DFT results

Li₂AuGa intermetallic (#216) | r2SCAN | ΔEf: -0.53 eV atom⁻¹
L21 GaMnCo₂ | r2SCAN | ΔEf: -0.22 eV atom⁻¹; vs experiment: formation enthalpy = -120 kJ/mol (powder, 298 K, high-temperature direct synthesis calorimetry)
barium iridium palladium arsenide BaIrPdAs₂ (#119) | r2SCAN | ΔEf: -0.72 eV atom⁻¹
ZnCdCe₂As₂O₂ (#115) | r2SCAN | ΔEf: -1.97 eV atom⁻¹
La4Co3Cu (Pmm2) | r2SCAN | ΔEf: -0.01 eV atom⁻¹
YAg₅ intermetallic (#216) | r2SCAN | ΔEf: -0.15 eV atom⁻¹
Rb₂CmF₆ (#189) | r2SCAN | ΔEf: -3.31 eV atom⁻¹
Y₃Ni₄ intermetallic (#63) | r2SCAN | ΔEf: -0.35 eV atom⁻¹
Ba8Pt2Ag3 (C2/m) | r2SCAN | ΔEf: -0.40 eV atom⁻¹
Sr3Au2As4 (C2/m) | r2SCAN+rVV10 | ΔEf: -0.94 eV atom⁻¹
Hf₃CP (#63) | r2SCAN | ΔEf: -1.13 eV atom⁻¹
La₂Pd₅Sn intermetallic (#107) | r2SCAN | ΔEf: -0.79 eV atom⁻¹
molybdenum antimonide Mo₂Sb₃ (#12) | r2SCAN | ΔEf: 0.01 eV atom⁻¹
C12H18AgN5O3S (Pmn21) | r2SCAN+rVV10 | ΔEf: -0.19 eV atom⁻¹
RbCrO3Cl (P21/c) | r2SCAN | ΔEf: -1.89 eV atom⁻¹
MnRb₂BrCl₅ (#107) | r2SCAN+U+rVV10 | ΔEf: -1.61 eV atom⁻¹
nickel arsenide Ni₂As (#36) | r2SCAN | ΔEf: -0.24 eV atom⁻¹
V4WMo4 (I4/mmm) | r2SCAN | ΔEf: -0.11 eV atom⁻¹
NiPS₄ (#12) | r2SCAN+rVV10 | ΔEf: -0.26 eV atom⁻¹
Sc₃CoPd intermetallic (#69) | r2SCAN | ΔEf: -0.42 eV atom⁻¹
MnAu₄Sn intermetallic (#123) | r2SCAN | ΔEf: -0.14 eV atom⁻¹
Ba₈Ag intermetallic (#139) | r2SCAN | ΔEf: 0.01 eV atom⁻¹
SrNiGa₃ intermetallic (#107) | r2SCAN | ΔEf: -0.46 eV atom⁻¹
barium tantalum arsenide Ba₄TaAs₄ (#137) | r2SCAN+rVV10 | ΔEf: -1.17 eV atom⁻¹
ScGeO (#129) | r2SCAN | ΔEf: -2.25 eV atom⁻¹
sodium cadmium neptunium selenide Na₃Cd₂NpSe₆ (#12) | r2SCAN+rVV10 | ΔEf: -1.14 eV atom⁻¹
Sc₂Ru₂Ga intermetallic (#127) | r2SCAN | ΔEf: -0.56 eV atom⁻¹
zirconium manganese germanide ZrMn₂Ge₂ (#139) | r2SCAN | ΔEf: -0.42 eV atom⁻¹
CaRhPdSn2 (P4/nmm) | r2SCAN | ΔEf: -0.69 eV atom⁻¹
Ca2SnGe (Amm2) | r2SCAN | ΔEf: -0.73 eV atom⁻¹
Sc₈GeP₃Te₄ (#166) | r2SCAN | ΔEf: -1.48 eV atom⁻¹
C₁₆H₁₉NO₃S (#4) | r2SCAN+rVV10 | ΔEf: -0.18 eV atom⁻¹